formula; space group; case; functional; average volume per atom [Å3/atom]; experimental value
Ca3Cr2LaO12Ti2; Pm; -; r²SCAN; 11.2; -
GeV5; Cmmm; -; r²SCAN+rVV10; 13.3; -
Al2Ba2H11Na; I4/mmm; -; r²SCAN; 13.9; -
Mn4O8Sr; P21/c; -; HSE06; 11.7; -
Mg6Fe23; Fm-3m; -; r²SCAN; 13.7; -
B3NbTi; Cmcm; -; r²SCAN; 9.7; -
CdI2-type GeS2; -; -; r²SCAN+rVV10; 19.8; GeS2 (I-42d): volume 22.88 Å³/atom (diffraction)
HfMoV; Imma; -; r²SCAN; 17.0; -
Ge5Ni3Pr2; Ibam; -; r²SCAN; 17.3; -
MnPt7; Fm-3m; -; r²SCAN; 15.2; -
Co5GeMn6; Pmmm; -; r²SCAN; 12.0; -
AsCuTe; Pnma; -; r²SCAN+rVV10; 24.3; -
BaCaPb; Pnma; -; r²SCAN; 38.9; -
AgAsNa; Imm2; -; r²SCAN; 20.3; -
GaMnV2; Immm; spin-unpolarized; r²SCAN; 12.6; -
IrO5Sr2; Pna21; -; r²SCAN+rVV10; 13.4; -
Al2Fe15Nd2; R-3m; -; r²SCAN; 14.4; -
PtSnSr; Pnma; -; r²SCAN+rVV10; 24.1; volume 23.97 Å³/atom (diffraction)
zinc blende MgS; -; -; r²SCAN; 22.8; MgS (Fm-3m): volume 17.61 Å³/atom (diffraction)
Zr2MoIn; Fm-3m; -; r²SCAN; 20.3; -
LaNaO2; I41/amd; -; r²SCAN; 16.4; -
HfSSi; P4/nmm; -; r²SCAN; 16.6; volume 16.52 Å³/atom (diffraction)
CTiV; I-42d; -; r²SCAN; 12.0; -
Pd2S3; Pmmn; -; rev-vdW-DF2; 21.3; -
Mg11Mn2O13; Immm; -; r²SCAN+U; 9.6; -
YPd4Au3; Pmma; -; r²SCAN; 17.1; -
L12 AlFe3; -; -; r²SCAN; 12.1; -
O9V3Y2; P21; -; r²SCAN+U; 11.4; -
CaMgTe2; R-3m; -; r²SCANh; 29.2; -
Ag3AsO4; P-3m1; -; r²SCAN; 14.7; Ag3AsO4 (P-43n): volume 14.31 Å³/atom (diffraction)
Si2V3W3; R32; -; r²SCAN+rVV10; 13.7; -
GaMn3; I4/mmm; -; r²SCAN; 14.4; -